## SrLa2Te4 (Imma, No. 74)
r²SCAN+rVV10 results
Bader partial charge averaged over Sr sites: 1.48 e
Bader partial charge averaged over La sites: 1.75 e
Bader partial charge averaged over Te sites: -1.24 e

## TbPd2Ge (Pnma, No. 62)
r2SCAN results
EFG tensor eigenvalue Vzz for Pd: -5.83 ×10²¹ V/m²
ηQ(Pd): 0.53
Pd quadrupolar coupling magnitude: 93.0 MHz
highest-frequency Pd NQR line: 26.6 MHz
EFG tensor eigenvalue Vzz for Ge: 5.22 ×10²¹ V/m²
ηQ(Ge): 0.75

## Tl3GdS3 (P21/m, No. 11)
r²SCAN+rVV10 shifted to the HSE06 gap results
refractive index (589 nm, 39° from c): 3.08
index of refraction for b-polarized light (589 nm): 3.11
refractive index at 589 nm in a direction 46° from the a axis: 3.25

## Sc3As2 (Pnma, No. 62)
r2SCAN results
imaginary part of the dielectric constant due to interband transitions at 3 eV: 12
imaginary part of the dielectric constant due to interband transitions at 5 eV: 9.3

## RaBe2N2 (I4/mcm)
r2SCAN results
energy above the convex hull: 0.0 meV atom⁻¹
cohesive energy of the solid: 4.77 eV per atom
volumetric mass density: 6.34 g/cm3
formation energy per atom including spin-orbit coupling: -1.043 eV per atom

## Ba3PbO4 (C2/m, No. 12)
r2SCAN results
number of electrons in occupied 5p states per Ba atom: 5.9
Ba 5p-band center vs. VBM (occupied states): -11.73 eV
number of electrons in occupied 6s states per Pb atom: 1.7
Pb 6s-band center vs. VBM (occupied states): -6.58 eV
number of electrons in occupied 6p states per Pb atom: 1.3
Pb 6p-band center vs. VBM (occupied states): -2.57 eV

## NaLi2PbF8 (P2/m, No. 10)
r²SCAN shifted to the HSE06 gap results
refractive index (589 nm, 15° from c): 1.49
index of refraction for b-polarized light (589 nm): 1.49
refractive index at 589 nm in a direction 18° from the a axis: 1.72

## V2Au3Sb4 (P63/mmc)
r2SCAN results
first-neighbor distance r(V–Sb): 2.74 Å
smallest gold–gold separation d_min: 2.79 Å

## (NH4)2InF5 (C2/c, No. 15)
HSE06 results
computed band gap Eg: 7.27 eV

## CaScNi10 (Pmmm, No. 47)
r2SCAN results
number of electrons in occupied 3d states per Sc atom: 1.8
scandium 3d band centre (filled states only, Fermi level at zero): -2.51 eV
number of electrons in occupied 3d states per Ni atom: 8.9
nickel 3d band centre (filled states only, Fermi level at zero): -1.98 eV

## C30H30Dy2N2O16 (P-1, No. 2)
r²SCAN+rVV10 results
remark: 4f levels left out
energy above the convex hull: 147 meV atom⁻¹
volumetric mass density: 2.13 g/cm3

## SrYAg10 (Pmmm, No. 47)
r2SCAN results
ε′(633 nm): -13
imaginary dielectric function ε2(633 nm): 7.0

## ScIr2Ga7 (I4/mmm, No. 139)
r2SCAN results
volume: 17.0 A^3/atom

## MnNiRuSi (F-43m, No. 216)
r2SCAN results
imaginary part of the dielectric constant due to interband transitions at 3 eV: 14
imaginary part of the dielectric constant due to interband transitions at 5 eV: 10

## La5In3 (I4/mcm)
r2SCAN results
total magnetic moment per atom: 0.13 μB per atom

## Na2Y2ZrSe6 (C2/m)
r²SCAN+rVV10 results
enthalpy of formation: -1.85 eV per atom

## KLiHg2Cl6 (R-3, No. 148)
r²SCAN+rVV10 results
EFG tensor eigenvalue Vzz for K: -1.15 ×10²¹ V/m²
ηQ(K): 0.00
K quadrupolar coupling magnitude: 1.68 MHz
highest-frequency K NQR line: 0.841 MHz
EFG tensor eigenvalue Vzz for Li: -0.01 ×10²¹ V/m²
ηQ(Li): 0.00

## K3TcO4 (Pmn21, No. 31)
r²SCAN shifted to the HSE06 gap results
index of refraction along a at a wavelength of 589 nm: 1.96
index of refraction for b-polarized light (589 nm): 1.92
real part of the refractive index for E ∥ c at 589 nm: 1.85

## TlCo3O6 (C2/m)
r²SCAN+U results
number of electrons in occupied 6s states per Tl atom: 0.9
Tl 6s-band center vs. VBM (occupied states): -5.00 eV
number of electrons in occupied 6p states per Tl atom: 0.6
Tl 6p-band center vs. VBM (occupied states): -4.02 eV
number of electrons in occupied 3d states per Co atom: 7.2
Co 3d-band center vs. VBM (occupied states): -1.92 eV

## Hf2SnC (R-3m, No. 166)
r2SCAN results
Bader partial charge averaged over Hf sites: 1.65 e
Bader partial charge averaged over Sn sites: -0.99 e
Bader partial charge averaged over C sites: -2.30 e

## CsPuBr2Cl6 (P-1, No. 2)
r²SCAN+rVV10 shifted to the HSE06 gap results
principal refractive index at 589 nm (34° from b): 1.93
refractive index at 589 nm in a direction 46° from the a axis: 2.04
refractive index at 589 nm in a direction 44° from the a axis: 2.34

## USb2 (P4/nmm)
r²SCAN+rVV10 results
enthalpy of formation: -0.52 eV per atom
measured: formation enthalpy = -175.7 kJ/mol (298.15 K, National Bureau of Standards evaluation of thermochemical data)

## AgCu5F12 (P-1, No. 2)
r²SCAN shifted to the HSE06 gap results
photon energy at which the direct absorption coefficient reaches 1 μm⁻¹: 2.79 eV
computed absorption threshold measured from the band-gap energy: 0.05 eV
photon energy at which the direct absorption coefficient reaches 10 μm⁻¹: 2.82 eV
coefficient of direct absorption for 589 nm light: 0.00 per μm
photovoltaic efficiency limit of a 0.5 μm film from direct optical transitions: 7.1 %

## Mg12ZnGa3 (P4/mmm, No. 123)
r2SCAN results
small-sphere absorption in water over the 400–700 nm range: 7.6 μm²/μm³
small-sphere absorption in water over the 700–1350 nm range: 1.8 μm²/μm³